GGA-PBEsol predicts that Hf3TiS8 in I-42m (at 9 GPa) has a calculated band gap E_g of 0.5 eV.
r²SCAN predicts that α-ferric fluoride has a calculated band gap E_g of 2.8 eV.
HSE03 predicts that ordered Zr0.5Ti0.5O2 in C2/m, monoclinic has a calculated band gap E_g of 4.8 eV. In the lab, Zr0.5Ti0.5O2 (alloy, Pbcn) shows a band gap of 3.65 eV (diffuse reflectance at room temperature).
GGA-PBE predicts that Bi1 O3 Sc1 in P6_3/mmc, hexagonal has a calculated band gap E_g of 1.7 eV.
PBE+D3(BJ) predicts that Li2TaNbN2Cl2 in P-6m2 has a calculated band gap E_g of 0.0 eV.
HSE06@PBE gives ordered AlP0.5As0.5 in P3m1, trigonal (+3% uniaxial strain along [0001]) a calculated band gap E_g of 1.8 eV.
HSE06 predicts that Si2SeCTe5 in P3m1 has a calculated band gap E_g of 0.0 eV.
PBE0 gives Cd1 Mg1 O4 Zn2 in C2, monoclinic (Amm2 order) a calculated band gap E_g of 3.0 eV.